Computed values

CeSn in P6_3/mmc was studied in HSE06, where its calculated band-gap energy equals 0.00 eV. Within HISS, a (110) slab of ZnCN2 in I-42d (film 12.4 angstroms in thickness) is found to have a calculated band-gap energy of 5.15 eV. In the lab, bulk ZnCN2 (I-42d) shows a band gap of 4.32 eV (indirect gap). Within HSE12s, LaPtPdGa2 in P4/nmm is found to have a calculated band-gap energy of 0.00 eV. A (001) slab of ZrTa5Mo6 in Immm (film 13.6 angstroms in thickness) was studied in HSE03, where its calculated band-gap energy equals 0.00 eV. Within LDA, the (10-10) surface of Y3CuAl3Ge2 in P-62m (6.0 Å film) is found to have a calculated band-gap energy of 0.00 eV. Within HISS, GaAl3P2Sb2 in Cm is found to have a calculated band-gap energy of 1.56 eV. Ti2Ge in P4/nmm was studied in HSEsol, where its calculated band-gap energy equals 0.00 eV. MgZr4Cu in P4/mmm was studied in r2SCAN, where its calculated band-gap energy equals 0.00 eV. A (110) slab of Ga2V2O7 in C2/m (film 4.9 angstroms in thickness) was studied in HSE06 (remark: doubtful: the cells may be in different spin or electronic states, so their differences needn't come from the stated change), where its calculated band-gap energy equals 1.99 eV. Within HSE06, the (11-20) surface of CoCu3 in P-6m2 (3.7 Å film) is found to have a calculated band-gap energy of 0.00 eV. Within HISS, a (010) slab of In2MnZr2S6 in C2/m (film 10.9 angstroms in thickness) (remark: not the ground state) is found to have a calculated band-gap energy of 1.75 eV. Within HISS, a (010) slab of Ga5P2AsSb2 in Imm2 (film 8.1 angstroms in thickness) is found to have a calculated band-gap energy of 1.42 eV. ZrV3N4 in Pm-3m was studied in PBEsol+DMFT, where its calculated band-gap energy equals 0.00 eV. Within HSE06, a (100) slab of Hf4VN4 in I4/m (film 10.3 angstroms in thickness) is found to have a calculated band-gap energy of 0.00 eV. Within HISS, the (100) surface of CaLa4Te5 in I4/mmm (9.0 Å film) is found to have a calculated band-gap energy of 0.00 eV. CsGeBiBr6 in P312 was studied in WC, where its calculated band-gap energy equals 2.64 eV.